At the LDA level, TiRu2RhAl2 (Cmmm) (+2.4% uniaxial strain along [010]) shows a near-Fermi-level density of states (DOS, window half-width ≈ 0.2 eV) of 0.416 states/eV per atom.
According to r2SCAN+SOC, Zr8AgAuIn2 (C2/m) has an average volume per atom of 22 Å3/atom.
Measurements on AlAsO4 (P3121) find a volume of 13.68 Å³/atom (diffraction). At the SevenNet-l3i5 (machine-learned potential) level, AlAsO4 (No. 63) shows an average volume per atom of 11 Å3/atom.
Measurements on ZrSe2 (hexagonal, P-3m1) find a density of 5.48 g/cm³. At the r2SCAN+rVV10 level, ZrSe2 (No. 166) shows a cell length a of 3.791 angstrom, a lattice constant c of 19.05 angstrom, a mass per unit volume of 5.235 g/cm^3 and a mean NN distance of 2.692 angstrom.
At the SevenNet-0 (machine-learned potential) level, Fe6ZnGe (No. 123) (+0.8% biaxial strain in the (001) plane) shows an average volume per atom of 12 Å3/atom.
At the HSE06 level, Mg3Ag2In (P4/mmm) (remark: doubtful: it relaxed to a cell whose proportions differ from the given one's by over 8%) shows an average volume per atom of 20 Å3/atom.
According to PBEsol+D3(BJ)-ATM, K4TeSe (No. 123) has a static εr of 6.
According to r²SCAN, YCrF6 (No. 148) (-4.5% biaxial strain in the (0001) plane) has an average volume per atom of 15 Å3/atom.
According to PBEsol, Tl2YbCl4 (No. 139) has a lowest optical phonon frequency at Γ (imaginary shown as negative) of -40.47 cm^-1.
Experimentally, ZnO (P63mc) has a highest zone-centre phonon of 552 cm⁻¹ (the silent B1 mode, at 10 K, by inelastic neutron scattering, on a single crystal). According to PBEsol, ZnO (No. 160) (+3% uniaxial strain along [0001]) (remark: without LO-TO splitting) has an ω_max(Γ) of 537 cm^-1.
At the LDA level, YAgTe2 (P212121) shows a formation energy of -0.9 eV per atom.
At the r²SCAN level, CsCdTlCl6 (No. 149) (+0.75% biaxial strain in the (0001) plane) shows a lowest optical phonon frequency at Γ (imaginary shown as negative) of 43.39 cm^-1, a one-third of the trace of the high-frequency dielectric tensor of 2.759 and an isotropically averaged refractive index n(λ → ∞) of 1.661.
According to TPSS, CaLaZn4 (No. 216) has a near-Fermi-level density of states (DOS, window half-width ≈ 0.2 eV) of 0.513 states/eV per atom.
According to RS-DDH, GaAl2As2Sb (No. 119) (at 6 GPa) has a calculated Eg^dir of 1.784 eV.
According to TASK, Cr2Se3 (No. 167) has a net magnetic moment μ of 1.2 μ_B/atom.
According to GLLB-SC, TlHSe (No. 107) has a calculated Eg^dir of 2.781 eV.
According to MACE-MPA-0 (machine-learned potential), Pd2Cd3 (No. 164) has an average volume per atom of 21 Å3/atom.
At the r²SCAN level, CdZn4SSe4 (No. 119) shows a lowest optical phonon frequency at Γ (imaginary shown as negative) of 41.25 cm^-1.
According to r²SCAN, Zr4Sn2CN (P-3m1) has a near-Fermi-level density of states (DOS, window half-width ≈ 0.2 eV) of 0.364 states/eV per atom.
At the r²SCAN level, La3Y3Zn3AlSn2 (No. 44) shows a near-Fermi-level density of states (DOS, window half-width ≈ 0.4 eV) of 0.594 states/eV per atom.
At the HISS level, MgHgSeTe (Cm) shows a CBM effective mass of 0.11 m0.
According to PET-OMat-S (machine-learned potential), Na2AsPS4 (P1) has a θD^el of 229.9 K.
According to r2SCAN-L, ScRhCuAu (Pmmm) (on the lattice of ScRhPtAu) has a calculated energy gap of 0.0 eV.
At the r²SCAN level, La3YSc4Sb4 (No. 107) shows a mass per unit volume of 5.795 g/cm^3, a mean NN distance of 3.128 angstrom, a cell length a of 6.311 angstrom, a lattice constant c of 16.87 angstrom, a mean separation ⟨d⟩ between yttrium and its 5 closest neighbors of 3.282 angstrom and a mean separation ⟨d⟩ between lanthanum and its 5 closest neighbors of 3.292 angstrom.
At the LDA level, Zr3Pb (No. 194) (on the lattice of Zr3Ga) shows a near-Fermi-level density of states (DOS, window half-width ≈ 0.2 eV) of 0.716 states/eV per atom.
At the r2SCAN-L level, PtIrSi (No. 129) shows an average volume per atom of 15 Å3/atom.
At the r²SCAN level, HgMg3Se3Te (No. 156) (+2.4% biaxial strain in the (11-20) plane) (remark: without LO-TO splitting) shows an ω_max(Γ) of 287 cm^-1.
According to r²SCAN, BeLiVO4 (No. 82) (+2.25% biaxial strain in the (100) plane) has a static εr of 8.
At the PET-OMat-S (machine-learned potential) level, KHI2 (No. 140) shows a formation energy of -0.9 eV per atom.
According to rev-vdW-DF2, SbSCl (P3m1) has a cell length a of 3.906 angstrom, a lattice constant c of 5.980 angstrom, a mass per unit volume of 3.978 g/cm^3 and a mean NN distance of 2.738 angstrom.
According to r²SCAN, Ru4GeSi3 (R3) (at 4 GPa) has a lowest optical phonon frequency at Γ (imaginary shown as negative) of 156.5 cm^-1, a lattice thermal conductivity at 300 K, averaged over x, y and z of 13.05 W/(m K), a phonon thermal conductivity κph in the plane normal to c at 300 K of 12.69 W/(m K), a lattice thermal conductivity in the c direction at 300 K of 13.79 W/(m K) and a κl,avg (300 K, no isotope scattering) of 13.50 W/(m K).
At the SevenNet-0 (machine-learned potential) level, Ag2HgGeS3Te (No. 8) (+3% biaxial strain in the (001) plane, other dimensions held) shows an E(ε) − E(0) of 12.09 meV atom⁻¹ and a direction-averaged in-plane stress σip (positive for tension) of 2.357 GPa.